| crystal | space group | method | V0 (MLIP-relaxed structure) [Å³ per atom] | MLFF-predicted E_form after MLFF relaxation [eV per atom] | ML-potential decomposition energy (negative if stable, all structures relaxed with the same potential) [meV per atom] | observed |
|---|---|---|---|---|---|---|
| Y3AlN4 | Cmc21 | the learned potential PET-MAD, at its own relaxed structure and not DFT's | 14.22 | -1.694 | 195 | - |
| AuSi | Cmcm | the learned potential PET-MAD, at its own relaxed structure and not DFT's | 27.29 | 0.271 | 273 | - |
| Sc2WN4 | Fd-3m | the learned potential PET-MAD, at its own relaxed structure and not DFT's | 12.15 | -1.437 | -2 | - |
| ScRu₃Au | P3 | the learned potential PET-MAD, at its own relaxed structure and not DFT's | 15.92 | -0.298 | 99 | - |
| GeRu₂O₆ | P2/m | the learned potential PET-MAD, at its own relaxed structure and not DFT's | 11.54 | -1.271 | 123 | - |
| ScAlSiO₅ | P1̄ | the learned potential PET-MAD, at its own relaxed structure and not DFT's | 10.36 | -3.344 | 61 | - |
| ZnTa₂N₄ | Fd3̄m | the learned potential PET-MAD, at its own relaxed structure and not DFT's | 11.86 | -0.996 | 30 | - |
| AgAuO₂ | C2/m | the learned potential PET-MAD, at its own relaxed structure and not DFT's | 14.54 | -0.166 | 45 | - |
| ScGaRhTe₅ | C2/m | the learned potential PET-MAD, at its own relaxed structure and not DFT's | 28.95 | -0.676 | 97 | - |
| MgRuSb | P4/nmm | the learned potential PET-MAD, at its own relaxed structure and not DFT's | 19.47 | -0.355 | -22 | - |
| Mo₇Si₅ | P1 | the learned potential PET-MAD, at its own relaxed structure and not DFT's | 14.44 | -0.223 | 187 | - |
| MnSi₂ | P4/mmm | the learned potential PET-OMATPES, at its own relaxed structure and not DFT's | 12.69 | -0.228 | 31 | - |
| Pd2Si | Pnma | the learned potential PET-MAD, at its own relaxed structure and not DFT's | 14.22 | -0.687 | -94 | Pd2Si (P-62m): formation enthalpy = -240.2 kJ/mol; Pd2Si (P-62m): volume = 13.94 Å³/atom (diffraction) |
| FeAl | R3̄m | the learned potential PET-OMATPES, at its own relaxed structure and not DFT's | 12.61 | -0.211 | 35 | FeAl (Pm-3m): volume = 12.32 Å³/atom (diffraction); FeAl (Pm-3m): formation enthalpy = -50 kJ/mol, or -0.26 eV/atom (thermochemical measurement) |
| BiSc₂O₅ | P1 | the learned potential PET-MAD, at its own relaxed structure and not DFT's | 12.89 | -2.763 | 72 | - |
| MnAl2 | P3112 | the learned potential PET-OMATPES, at its own relaxed structure and not DFT's | 14.05 | -0.232 | 60 | - |